Formula; Symmetry; Case; measured; Theory; Remark; Result
ordered In0.4Al0.6As; R3m, No. 160; Ge_{Al} center (site 3 of 3), doped with 11.1% germanium; -; PBEsol; -; "unit-cell parameter a 4.154 Å; c-axis lattice parameter 50.55 Å; avg. dopant–NN distance (4 neighbors) 2.544 Å; relative change in mean atomic volume 0.926 %"
CdCl2-type NiCl2; R-3m, No. 166; Se_{Cl} center, 4.17% Se doping, -4.5% biaxial strain in the (0001) plane; -; PBE+D3(BJ); -; "unit-cell parameter a 3.293 Å; c-axis lattice parameter 17.65 Å; avg. dopant–NN distance (3 neighbors) 2.357 Å; relative change in mean atomic volume 0.229 %"
W5MoN6; Pmm2; -; -; PBE; -; "unit-cell parameter a 2.866 Å; lattice parameter b 8.723 Å; c-axis lattice parameter 4.984 Å"
orthorhombic InS; -; -; a = 4.451, b = 10.65, c = 3.946 Å (orthorhombic, single crystal, 275 K, single-crystal X-ray diffraction, on the paper's own axes), density = 5.18 g/cm³; PBEsol; -; "unit-cell parameter a 4.368 Å; lattice parameter b 10.66 Å; c-axis lattice parameter 3.942 Å; theoretical density 5.316 g cm⁻³; mean nearest-neighbor separation 2.514 Å; minimum atomic pair distance r_min 2.514 Å"
SnGeSiN4; P2_1/m, No. 11; -; -; r²SCAN; -; "unit-cell parameter a 8.094 Å; lattice parameter b 3.119 Å; c-axis lattice parameter 8.196 Å; theoretical density 5.038 g cm⁻³; mean nearest-neighbor separation 1.801 Å; β (conventional cell) 118.7 °"
ScZnInO4; R3m; boron incorporated on the zinc sublattice, 1 in 4; -; r²SCAN; -; "unit-cell parameter a 3.461 Å; c-axis lattice parameter 25.55 Å; avg. dopant–NN distance (4 neighbors) 1.506 Å; relative change in mean atomic volume -0.619 %"
ZrVS4; P-6m2, No. 187; +1% biaxial strain in the (0001) plane; -; PBE+D3(BJ); -; "unit-cell parameter a 3.390 Å; c-axis lattice parameter 11.65 Å"
cubic perovskite SrTiO3; -; In_{Ti} center, doped with 14.3% indium; -; PBEsol; -; "unit-cell parameter a 3.929 Å; avg. dopant–NN distance (6 neighbors) 2.089 Å; relative change in mean atomic volume 3.274 %"
WMo2; P-3m1, No. 164; -; -; PBE; -; "unit-cell parameter a 4.478 Å; c-axis lattice parameter 2.744 Å; theoretical density 13.09 g cm⁻³; mean nearest-neighbor separation 2.741 Å; minimum atomic pair distance r_min 2.739 Å"
TaMoS4; P-6m2, No. 187; Fe_{Ta} center, 1 out of 4; -; PBE+D3(BJ); doubtful; "unit-cell parameter a 3.189 Å; c-axis lattice parameter 11.96 Å; avg. dopant–NN distance (6 neighbors) 2.325 Å; relative change in mean atomic volume -2.730 %"
ordered Si0.625Ge0.375; P-43m, No. 215; -; -; PBEsol; -; unit-cell parameter a 5.511 Å
Sb4P3Cl3; Pm, No. 6; S_{Cl} center (site 6 of 6), doped with 16.7% sulfur; -; PBE+D3(BJ); -; "unit-cell parameter a 11.52 Å; lattice parameter b 3.795 Å; c-axis lattice parameter 11.43 Å; avg. dopant–NN distance (2 neighbors) 2.539 Å; relative change in mean atomic volume -0.107 %"
ordered PtS1.4Se0.6; P3m1, No. 156; -; -; rev-vdW-DF2; -; "unit-cell parameter a 3.641 Å; c-axis lattice parameter 24.65 Å"
ScBS3; I-4m2, No. 119; Be_{B} center, 1 out of 5; -; PBEsol; -; "unit-cell parameter a 3.424 Å; c-axis lattice parameter 14.71 Å; avg. dopant–NN distance (4 neighbors) 2.203 Å; relative change in mean atomic volume 1.777 %"
Ru2Ni; P-3m1, No. 164; Co_{Ru} center, doped with 12.5% cobalt; -; PBEsol; -; "unit-cell parameter a 2.604 Å; c-axis lattice parameter 6.265 Å; avg. dopant–NN distance (12 neighbors) 2.578 Å; relative change in mean atomic volume -2.401 %"
GaAl2N3; Cm, No. 8; -; -; PBE; -; "unit-cell parameter a 11.58 Å; lattice parameter b 3.159 Å; c-axis lattice parameter 7.477 Å; theoretical density 4.165 g cm⁻³; mean nearest-neighbor separation 1.912 Å; β (conventional cell) 104.9 °"